mBEEF run on orthorhombic HPN2 (#19), neutral N vacancy defect (3-fold site), simulation box of 32 atoms finished: calculated maximum bandgap in the neighbourhood of the Fermi energy = 2.279 eV, calculated ε(lowest unoccupied) − ε(highest occupied) = 1.499 eV
DFT (PBEsol) run on rhombohedral La2PbSnO6 (#146), P incorporated on the O sublattice (3-fold site), sublattice concentration 1/24 finished: net magnetic moment of the simulation cell (spin only) = 1 μ_B, maximum local spin moment = 0.283 μ_B
HSEsol run on rock-salt plutonium monoantimonide (remark: doubtful: the cells may be in different spin or electronic states, so their differences needn't come from the stated change) finished: net spin moment = 2.5 μB per atom [experimental value: saturation moment per atom = 0.34 μB (single crystal, 5 K, SQUID magnetization)]
hybrid DFT (HSE06) run on hexagonal Hf2InN (#194), neutral Hf antisite on the In site, simulation box of 32 atoms finished: electronic DOS in a window of about ±0.4 eV centered on the Fermi energy = 0.348 states/eV per atom
DFT (PBEsol) run on monoclinic AgCu3Au4Sn4 (#12) finished: lowest ω_opt(Γ) (< 0 if imaginary) = 20.58 cm-1
r²SCAN+D3(BJ) run on orthorhombic BaZn2Sb2 (#62), (010) surface plane, film 9.0 angstroms in thickness finished: ionization potential = 3.9 eV
vdW-DF-cx run on Lu3Te2SeH3 (R32) finished: E_f = -1.2 eV atom⁻¹
hybrid DFT (HSE06) run on CsRb3Zn2Sn2 (Pm), Li substituting for Zn, 1 in 8 (remark: doubtful: it includes the strain energy of another functional's geometry) finished: substitution energy E_sub = 0.5 eV